Crystal, Space group, Case, Method, Remark, Result, experimental value
SnGaAl2Nb12, Fm-3, -, LAK, doubtful: it includes the strain energy of another functional's geometry, ΔHf -0.19 eV per atom, -
La8O4Se3S5, P1, -, PBEsol, doubtful, hole conductivity effective mass (directional harmonic mean) 0.797 mₑ, -
(001)-oriented TaCuS3 surface, Pnma, film 11.7 angstroms in thickness, HSE06, -, theoretical energy band gap 1.21 eV, "TaCuS3 (Pnma): optical gap 1.0 eV (roughly, at an unstated temperature, by diffuse reflectance, on a powder)"
(100)-oriented HgAg2SiTe4 surface, I-42m, film 15.5 angstroms in thickness, LDA, -, average nearest-neighbor distance ⟨dNN⟩ 2.590 Å; geometric slab thickness excluding atomic radii 15.66 Å; closest atom–atom distance 2.454 Å, -
(110)-oriented iridium dioxide surface, Pa-3, film 6.9 angstroms in thickness, r2SCAN+D3(BJ)-ATM, -, surface energy 2.43 J/m2, -
LaBa3As2, Immm, -, PET-OMAD-S (machine-learned potential), -, average volume per atom 34.1 Å³/atom, -
(001)-oriented rock-salt zirconium mononitride surface, -, film 6.9 angstroms in thickness, RPBE, -, electron work function 1.91 eV, ZrN (Fm-3m): work function 3.9 eV
W2NbCN2, P-6m2, "substitutional As impurity at the N site, sublattice concentration 1/8", PBEsol, -, energy of substitution 4.68 eV, -
ordered W0.5Mo0.5Ge0.5Si1.5, Amm2, -, SevenNet-l3i5 (machine-learned potential), -, bulk modulus B0 214 GPa, -
(100)-oriented AlInGaN3 surface, C2/m, film 15.0 angstroms in thickness, LDA, doubtful: it includes the strain energy of another functional's geometry, surface energy 2.27 J/m2, -
(10-10)-oriented MoTaN2 surface, P-3m1, film 5.0 angstroms in thickness, PBE, -, electron work function 4.56 eV, -
MgCaC4, Cm, -, PBEsol+D3, doubtful: it includes the strain energy of another functional's geometry, ΔHf 0.32 eV per atom, -